## AgCu₃ in P6₃/mmc
r2SCAN results
density of states within about 0.2 eV of the Fermi level: 0.309 states/eV per atom

## Al₅Cu₂Ni₂Ru in P4mm
PBEsol results
lowest optical phonon at the zone centre (negative if imaginary): 86.58 cm⁻¹

## C₁₆H₄F₆P₂O₂ in P1̄
HSE06+D3(BJ) results
lowest optical phonon at the zone centre (negative if imaginary): 30.50 cm⁻¹

## HgPb₂Te₂Cl₂ in C2/m
r2SCAN results
volume: 32.9 Å³/atom

## BiPu₄Sb₃ in Pm3̄m
PET-OMat-S (machine-learned potential) results
longitudinal speed of sound in a polycrystal: 2.895 km/s
transverse speed of sound in a polycrystal: 1.655 km/s
elastic Debye temperature: 173.8 K

## Re₂Ta₂STe₇ in P3m1
r²SCAN+rVV10 results
net moment: 0.24 μB/atom

## Al₇PAs₆ in R3m, +1% (0001) biaxial strain
r2SCAN results
lattice constant a: 4.031 Å
lattice constant c: 68.15 Å
density: 3.476 g/cm³
mean distance to the nearest neighbour: 2.445 Å
shortest distance from Al to its first shell of neighbours: 2.373 Å
longest distance from Al to its first shell of neighbours: 2.466 Å

## ZnMgCd₆S₆Se₂ in Fmm2, +3.6% (010) biaxial strain
PBEsol results
hole mass (harmonic mean over directions): 0.285 m_e
energy relative to the unstrained cell: 17.40 meV/atom
mean in-plane stress, positive in tension: 3.285 GPa

## Mg3Y3Au2Cu in P-62m, +2.4% biaxial strain in the (11-20) plane
PET-OMat-S (machine-learned potential) results
volume: 22.9 Å³/atom

## Ba2SrRuO6 in I4/m
mBEEF results
remark: doubtful: it includes the strain energy of another functional's geometry
energy of formation: -2.38 eV/atom

## CrBaS₂ in P4/nmm, +3% (001) biaxial strain
LDA results
calculated band gap: 0.00 eV

## ScHSSe in Cmc2₁, +3% (010) biaxial strain
r²SCAN+rVV10 results
energy relative to the unstrained cell: 12.54 meV/atom
mean in-plane stress, positive in tension: 3.010 GPa

## SnBa₆O₈ in Fm3̄m
r2SCAN results
remark: doubtful: two programs disagree under PBEsol
elastic constant C11: 135.7 GPa

## MoNi in Pm3̄m
PBEsol results
remark: without LO-TO splitting
top optical phonon: 62 cm-1

## Zn₃Ni₄Fe in P4/mmm
r2SCAN results
net moment: 0.50 μB/atom

## 2H-CuGaO2 in P63/mmc, +2% uniaxial strain along [0001]
PBEsol results
lattice constant a: 2.956 Å
lattice constant c: 11.66 Å
density: 6.220 g/cm³
mean distance to the nearest neighbour: 1.905 Å
shortest distance from O to its first shell of neighbours: 1.874 Å
longest distance from O to its first shell of neighbours: 1.999 Å
lab value: unstrained CuGaO2 (R-3m): density 6.034 g/cm³ (X-ray)

## Pt₅W in P4/mmm
EAM (force field) results
volume: 15.5 Å³/atom

## Ni₃Pt₂Fe₃Mn₂ in P4/mmm
PET-OMat-S (machine-learned potential) results
volume: 12.8 Å³/atom

## CuAg₉ in C2/m, under uniaxial strain of +1% in the [001] direction
PBEsol results
density of states within about 0.2 eV of the Fermi level: 0.245 states/eV per atom
energy relative to the unstrained cell: 0.399 meV/atom
uniaxial stress, positive in tension: 0.843 GPa

## CaIn₂F₄ in I4/mmm
r²SCAN+rVV10 results
energy of formation: -2.92 eV/atom

## CuHfZr in P4/nmm
WC results
remark: doubtful: it includes the strain energy of another functional's geometry
energy of formation: -0.13 eV/atom

## OsCs₂Cl₂Br₄ in I4/mmm
SevenNet-0 (machine-learned potential) results
energy of formation: -1.16 eV/atom

## Mn₄N in Pm3̄m, under uniaxial strain of +0.8% in the [111] direction
MACE-MPA-0 (machine-learned potential) results
volume: 10.5 Å³/atom
lab value: unstrained Mn4N (Pm-3m): volume 11.57 Å³/atom (diffraction)

## Mn₄WCr₃Mo₄Si₄ in P4̄3m
SevenNet-l3i5 (machine-learned potential) results
remark: without LO-TO splitting
top optical phonon: 386 cm-1

## RuCoNi2Si8 in R-3m
MACE-MPA-0 (machine-learned potential) results
lowest optical phonon at the zone centre (negative if imaginary): 65.58 cm⁻¹

## GaNb₄Te₈ in F4̄3m
TM results
energy of formation: -0.48 eV/atom

## O1-NiO2 in P-3m1
rVV10 results
remark: doubtful: it relaxed to a cell whose proportions differ from the given one's by over 8%
volume: 10.0 Å³/atom

## FePd6Au in P4/mmm
TM results
density of states within about 0.2 eV of the Fermi level: 0.906 states/eV per atom
spin polarisation near the Fermi level: -32.48 %
largest spin moment on one atom: 3.302 μB

## Pd₇Fe in I4/mmm
EAM (force field) results
volume: 14.4 Å³/atom

## Rh₅Pd₃W in Imm2
SevenNet-l3i5 (machine-learned potential) results
lowest optical phonon at the zone centre (negative if imaginary): 96.95 cm⁻¹

## Al₈SiCN₄S₂ in Amm2, under uniaxial strain of -1.5% in the [100] direction
PBEsol results
density of states within about 0.4 eV of the Fermi level: 0.145 states/eV per atom
energy relative to the unstrained cell: 1.883 meV/atom
uniaxial stress, positive in tension: -2.341 GPa

## Ni₇Mn in Im3̄m
r2SCAN results
net moment: 1.00 μB/atom